Computed values

calcium zinc manganese oxide Ca₃ZnMnO₆ in R3̄c | r2SCAN meta-GGA | max. atomic moment: 2.48 μ_B | net magnetization: 0.00 T | energy of the lowest non-ferromagnetic order relative to the ferromagnetic state: -9 meV per magnetic atom [measured: ordered moment = 2.43 μB (for Mn, neutron powder diffraction)]
Mg8V5O16 in C2/m | r2SCAN+U (remark: the magnetic order is undecided) | max. atomic moment: 1.50 μ_B | net magnetization: 0.00 T | energy of the lowest non-ferromagnetic order relative to the ferromagnetic state: -37 meV per magnetic atom